{"compound": "Hf2Zr2Co2In5", "space_group": "P2/m", "method": "r²SCAN+rVV10", "density of states within about 0.4 eV of the Fermi level [states/eV per atom]": 0.487}
{"compound": "Nb4ZnC2P", "space_group": "P-6m2", "system": "Ga_Zn, 1 in 4", "method": "optB88-vdW", "density of states within about 0.4 eV of the Fermi level [states/eV per atom]": 0.357}
{"compound": "Ba2IrO4", "space_group": "I4/mmm", "system": "Se_O (next to 1 Ir), 1 in 20", "method": "GGA-PBEsol", "density of states within about 0.4 eV of the Fermi level [states/eV per atom]": 0.478}
{"compound": "LiNiH3", "space_group": "Pm-3m", "system": "neutral Ni vacancy, 40-atom cell", "method": "M11-L", "density of states within about 0.4 eV of the Fermi level [states/eV per atom]": 0.144}
{"compound": "BaSrCa2Cu", "space_group": "P2/m", "system": "K_Ba, 1 in 6", "method": "GGA-PBEsol", "density of states within about 0.4 eV of the Fermi level [states/eV per atom]": 0.999}
{"compound": "SrLaCoH6", "space_group": "F-43m", "system": "Fe substituting for Co, 1 in 8", "method": "r²SCAN", "density of states within about 0.4 eV of the Fermi level [states/eV per atom]": 0.110, "spin polarisation near the Fermi level [%]": 16.69, "net spin moment of the cell [μB]": 15, "largest spin moment on one atom [μB]": 1.461}
{"compound": "Ca4GaP", "space_group": "P4/mmm", "system": "Al_Ga, 25% Al", "method": "HSE", "density of states within about 0.4 eV of the Fermi level [states/eV per atom]": 0.292}
{"compound": "Y2Pt3Cu", "space_group": "P63/mmc", "system": "Ta_Y, 1 in 12", "method": "AM05", "density of states within about 0.4 eV of the Fermi level [states/eV per atom]": 0.502}
{"compound": "Ba2Ag4Sn3Bi", "space_group": "P-4m2", "method": "r²SCAN", "density of states within about 0.4 eV of the Fermi level [states/eV per atom]": 0.445}
{"compound": "TaNb6C2N5", "space_group": "P-6m2", "system": "O_N (site 1 of 3), 6.67% O", "method": "r²SCAN+D3(BJ)-ATM+SOC", "density of states within about 0.4 eV of the Fermi level [states/eV per atom]": 0.324}
{"compound": "Hf3Zr2N4", "space_group": "C2/m", "system": "C substituting for N (next to 5 Hf and 1 Zr), 12.5% C", "method": "r²SCAN", "density of states within about 0.4 eV of the Fermi level [states/eV per atom]": 0.370}
{"compound": "Hf4Mn", "space_group": "I4/m", "system": "neutral C_i, 25-atom cell", "method": "HSE", "density of states within about 0.4 eV of the Fermi level [states/eV per atom]": 0.598}
{"compound": "Ag5BiTe6", "space_group": "C2/m", "method": "rMS-RPBEl", "density of states within about 0.4 eV of the Fermi level [states/eV per atom]": 0.502}
{"compound": "Ca2Cu3ZnGa4", "space_group": "P-4m2", "method": "r²SCAN", "density of states within about 0.4 eV of the Fermi level [states/eV per atom]": 0.379}
{"compound": "ordered Sn0.5Ge0.5", "space_group": "R3m", "system": "neutral Ge_i, 32-atom cell", "method": "r²SCAN", "density of states within about 0.4 eV of the Fermi level [states/eV per atom]": 0.134}
{"compound": "Y3Ag2Al7", "space_group": "C2/m", "system": "Ni substituting for Al (6-fold site), 1 in 21", "method": "r²SCAN", "density of states within about 0.4 eV of the Fermi level [states/eV per atom]": 0.417}
{"compound": "Ca2Mg3Ir", "space_group": "P63/mmc", "system": "Na_Ca, 1 in 12", "method": "HSE", "density of states within about 0.4 eV of the Fermi level [states/eV per atom]": 0.476}
{"compound": "Nb6WRh", "space_group": "Pm-3", "system": "neutral Vac_W, 32-atom cell", "method": "MS-PBEl", "density of states within about 0.4 eV of the Fermi level [states/eV per atom]": 1.026}
{"compound": "Pt5Zn3", "space_group": "Cmmm", "system": "neutral Zn vacancy (next to 10 Pt and 2 Zn), 32-atom cell", "method": "GGA-PBEsol", "density of states within about 0.4 eV of the Fermi level [states/eV per atom]": 0.558}
{"compound": "PdNi3Au3In3", "space_group": "P3m1", "method": "MS-B86bl", "density of states within about 0.4 eV of the Fermi level [states/eV per atom]": 0.534}
{"compound": "Ta7Nb7V7C12P2", "space_group": "R3", "system": "far pair", "method": "revTPSS", "density of states within about 0.4 eV of the Fermi level [states/eV per atom]": 0.495}
{"compound": "Al2NP", "space_group": "P-4m2", "method": "SCAN+rVV10", "density of states within about 0.4 eV of the Fermi level [states/eV per atom]": 0.121}
{"compound": "La2RhGe", "space_group": "Amm2", "system": "neutral Vac_Rh, 24-atom cell", "method": "r²SCAN", "density of states within about 0.4 eV of the Fermi level [states/eV per atom]": 0.706}
{"compound": "ScMn6Sn6", "space_group": "P6/mmm", "method": "r²SCAN", "density of states within about 0.4 eV of the Fermi level [states/eV per atom]": 0.684, "spin polarisation near the Fermi level [%]": -44.10, "largest spin moment on one atom [μB]": 3.699, "measured": "ordered moment 2.19 μB (for Mn, 2 K, neutron diffraction)"}
{"compound": "VAl2", "space_group": "Fddd", "system": "Zn_Al (next to 8 Al and 4 V), 1 in 32", "method": "r²SCAN", "density of states within about 0.4 eV of the Fermi level [states/eV per atom]": 0.582}
{"compound": "LaNi3Cu2", "space_group": "P6/mmm", "method": "WC", "density of states within about 0.4 eV of the Fermi level [states/eV per atom]": 0.692}
{"compound": "Ba2AgAuAs2", "space_group": "P-6m2", "system": "neutral Vac_Au, 24-atom cell", "method": "GGA-PBEsol", "density of states within about 0.4 eV of the Fermi level [states/eV per atom]": 0.207}
{"compound": "La2NiZn3", "space_group": "Pmm2", "method": "HSEsol", "density of states within about 0.4 eV of the Fermi level [states/eV per atom]": 0.619}
{"compound": "TiTa5C3", "space_group": "R3", "method": "mBEEF", "density of states within about 0.4 eV of the Fermi level [states/eV per atom]": 0.460}
{"compound": "Ti8CN4", "space_group": "P-4m2", "system": "Hf substituting for Ti (site 4 of 4), 1 in 16", "method": "HISS", "density of states within about 0.4 eV of the Fermi level [states/eV per atom]": 0.324}
{"compound": "ScCu5", "space_group": "P6/mmm", "system": "Zn_Cu (6-fold site), 1 in 30", "method": "HISS", "density of states within about 0.4 eV of the Fermi level [states/eV per atom]": 0.374}
{"compound": "Rh8Pd", "space_group": "I4/mmm", "method": "r²SCAN", "density of states within about 0.4 eV of the Fermi level [states/eV per atom]": 1.443}